Computed values

Crystal & Space group & Case & Theory & Remark & Result & expt. \\
\hline
orthorhombic Cs$_{2}$MgGe & #63 & - & PBEsol & without LO-TO splitting & highest Γ-point phonon frequency 322 1/cm & - \\
4Hc-TaSe2 & P63mc & - & vdW-DF2 & - & V/N 25.1 Å^3/atom & volume = 21.75 Å³/atom (diffraction) \\
monoclinic CuAgSe$_{3}$ & #5 & - & r2SCAN & - & computed E$_{g}$ 0.00 eV & - \\
orthorhombic LaGaSbBi & #20 & - & PET-MAD-S 1.6 (machine-learned potential) & - & incompressibility 51 GPa & - \\
AlB2N3 & C2/m & at 1 GPa & r2SCAN+rVV10 & - & electron band mass 0.65 m₀ & - \\
rhombohedral PtCoNi$_{2}$Si$_{8}$ & #166 & at 6 GPa & MS-PBEl & - & computed E$_{g}$ 0.00 eV & - \\
tetragonal Pb$_{4}$Rh$_{2}$Au$_{2}$CN & #139 & - & HSE06 & - & ΔH$_{f}$ 0.41 eV per atom & - \\
cubic cadmium telluride & - & - & PBEsol & - & V/N 34.2 Å^3/atom & volume = 34.01 Å³/atom (diffraction) \\
Ti3VCo4 & P4/mmm & - & PBEsol & - & DOS near E$_{F}$ (about ±0.2 eV) 1.110 states/eV per atom; spin polarization around the Fermi energy 28.48 %; highest spin moment of any atom 1.054 μ_B & - \\
tetragonal CuNiO$_{2}$ & #98 & - & HSE06 & - & DOS near E$_{F}$ (about ±0.2 eV) 0.381 states/eV per atom & - \\
In3Al2PSb4 & C2 & - & AM05 & - & electron band mass 0.04 m₀ & - \\
wurtzite indium arsenide & - & +6.75% shear strain between [0001] and [1-100] & HSE06 & - & computed E$_{g}$ 0.32 eV & InAs (wurtzite, P63mc): band gap = 0.48 eV (nanostructure, 10 K, polarized photocurrent spectroscopy) \\